Benchmark for La3CuGeSe7 (P63)

Lattice constant a
- calculated, PBE0: 10.77 Å
- calculated, DFT-PBEsol: 10.63 Å
- calculated, HSE06+D3: 10.57 Å
- calculated, DFT-r2SCAN: 10.78 Å
- calculated, DFT-PBE: 10.8 Å
- calculated, BLYP: 11 Å
- calculated, DFT-HSE06: 10.77 Å
- calculated, BEEF-vdW: 10.85 Å
- calculated, r²SCANh: 10.77 Å
- calculated, revPBE+D3: 10.58 Å
- calculated, vdW-DF2: 11.07 Å
- calculated, LAK: 10.91 Å
- calculated, DFT (LDA): 10.54 Å
- calculated, optB86b-vdW: 10.7 Å
- measured: 10.62 Å (hexagonal)
- measured: 10.725 Å (hexagonal)

Lattice constant c
- calculated, vdW-DF2: 6.44 Å
- calculated, HSE06+D3: 6.041 Å
- calculated, DFT-HSE06: 6.161 Å
- calculated, optB86b-vdW: 6.145 Å
- calculated, BLYP: 6.427 Å
- calculated, vdW-DF-cx: 6.103 Å
- calculated, r²SCANh: 6.18 Å
- calculated, DFT-PBEsol: 6.083 Å
- calculated, DFT-PBE: 6.21 Å
- calculated, PBE0: 6.164 Å
- calculated, DFT (LDA): 6.026 Å
- calculated, BEEF-vdW: 6.273 Å
- calculated, DFT-r2SCAN: 6.197 Å
- calculated, B3LYP: 6.325 Å
- measured: 6.133 Å (hexagonal)
- measured: 6.14 Å (hexagonal)

Volume
- calculated, revPBE: 26.87 Å³/atom
- calculated, DFT (LDA): 24.13 Å³/atom
- calculated, DFT-HSE06: 25.8 Å³/atom
- calculated, PBE+D3: 24.97 Å³/atom
- calculated, rev-vdW-DF2: 25.42 Å³/atom
- calculated, B3LYP: 27.34 Å³/atom
- calculated, DFT-r2SCAN: 25.97 Å³/atom
- calculated, r²SCAN+D3(BJ): 25.44 Å³/atom
- calculated, DFT-PBEsol: 24.8 Å³/atom
- calculated, DFT-PBE: 26.17 Å³/atom
- calculated, MS2: 25.52 Å³/atom
- calculated, PBE0: 25.8 Å³/atom
- calculated, r²SCAN+rVV10: 25.51 Å³/atom
- calculated, r²SCANh: 25.88 Å³/atom
- measured: 25.46 Å³/atom (diffraction)